Computed values

1. KFeF6 [R-3]: DFT (PBEsol) (remark: doubtful) harmonic mean of the directional hole effective masses 4.816 m_e
2. Pt3Pd2In [Fddd], biaxially strained by -2% in the (001) plane: PET-OMAD-S (machine-learned potential) energy relative to the unstrained structure 11.03 meV atom⁻¹, mean in-plane stress (negative in compression) -5.556 GPa
3. Ti3Ru [Fm-3m]: PET-OMat-S (machine-learned potential) (remark: without LO-TO splitting) highest-frequency Γ mode without LO–TO splitting 236 cm^-1
4. In3Al2Sb3As2 [Cm], P = 0.5 GPa: HSE06 hybrid DFT largest As–ligand distance in the first coordination shell 2.656 Å, (V − V_0)/V_0 -0.898 %
5. URuGa5 [P4/mmm]: DFT (PBEsol) ρ_calc 9.305 g/cm3, average nearest-neighbor distance 2.641 Å, length of lattice vector a 4.287 Å, unit cell dimension c 6.678 Å, mean distance d_avg of the 8 nearest atoms from the Ru site 2.522 Å [observed: c = 6.8 Å (HoGa5Co type)]
6. Ca3SiO5 [I4/mcm]: DFT-LDA theoretical smallest valence-to-conduction band gap at the same k-point 4.021 eV
7. MnMoPtNi [Pmmm]: r2SCAN meta-GGA (remark: doubtful) formation enthalpy -0.19 eV/atom
8. MnFeCoNi [Pmmm], P = 3 GPa: DFT (PBEsol) volume per atom 10.4 Å^3/atom
9. MnPt2Sb [I4/mmm]: DFT-LDA formation enthalpy -0.08 eV/atom
10. RhCu2Al4 [Cmmm]: DFT (PBEsol) K_0 139 GPa
11. B2 TiRu [Pm-3m], +2.25% shear strain between [110] and [001]: r2SCAN meta-GGA reflectance R at λ = 589 nm 59.53 %, 589 nm refractive index 5.681, extinction coefficient κ (λ = 589 nm) 3.393, 193 nm refractive index 0.844, extinction coefficient κ (λ = 193 nm) 2.864
12. TaPb2 [Fddd], uniaxial strain ∥ [010]: +3%: r2SCAN meta-GGA average DOS within approximately ±0.4 eV of the Fermi level 0.525 states/eV per atom, energy relative to the unstrained structure 7.796 meV atom⁻¹, σ (uniaxial, tension positive) 3.167 GPa
13. Sc5Bi4Se [Immm]: GAM average DOS within approximately ±0.2 eV of the Fermi level 0.379 states/eV per atom
14. SnGe12Si [R3m]: HSE06 hybrid DFT theoretical smallest valence-to-conduction band gap at the same k-point 0.207 eV
15. P2Se5 [C2/m]: rev-vdW-DF2 Hill-averaged shear modulus G_H 20.60 GPa, polycrystalline Young's modulus (Hill) 49.89 GPa, Poisson's ratio (Hill) 0.211
16. Sr2NiI [P21/m]: vdW-DF2 average DOS within approximately ±0.2 eV of the Fermi level 0.553 states/eV per atom
17. Nb2TaC2 [C2/c]: HSE06 hybrid DFT lowest Γ-point phonon frequency excluding acoustic modes (imaginary reported as negative) 147.7 cm^-1
18. BAl6P2As5 [Imm2], biaxially strained by +1% in the (001) plane: r2SCAN meta-GGA volume per atom 21.1 Å^3/atom
19. La3Mg4Y [P4/mmm]: r2SCAN meta-GGA volume per atom 30.5 Å^3/atom
20. C6H16Cu2N2O12 [P-1], at 1 GPa: HSE06+D3(BJ) (remark: without LO-TO splitting) highest-frequency Γ mode without LO–TO splitting 3607 cm^-1
21. As [Pm-3m]: rev-vdW-DF2 volume per atom 20.2 Å^3/atom [observed: As (R-3m): volume = 21.52 Å³/atom (299 K, diffraction)]
22. Bi12TiO20 [I23]: HSE06 hybrid DFT length of lattice vector a 10.23 Å, ρ_calc 8.921 g/cm3, average nearest-neighbor distance 2.046 Å [observed: a = 10.176 Å (γ, bcc sillenite), density = 9074 kg/m³]
23. PNO [I212121]: HSE06 hybrid DFT K_0 55 GPa [observed: PNO (cristobalite-type, I-42d): bulk modulus = 80 GPa (298 K, rough Birch-Murnaghan fit to all P-V data, including above the 12-20 GPa transition, synchrotron X-ray diffraction compression)]
24. Zr3MoCN3 [P4/mmm]: MS-PBEl average DOS within approximately ±0.2 eV of the Fermi level 0.471 states/eV per atom